First-principles data

| crystal | theory | atomic volume [Å3/atom] | expt. |
|---|---|---|---|
| orthorhombic CoLa2O4 | r2SCAN+U | 14 | volume = 13.50 Å³/atom (diffraction) |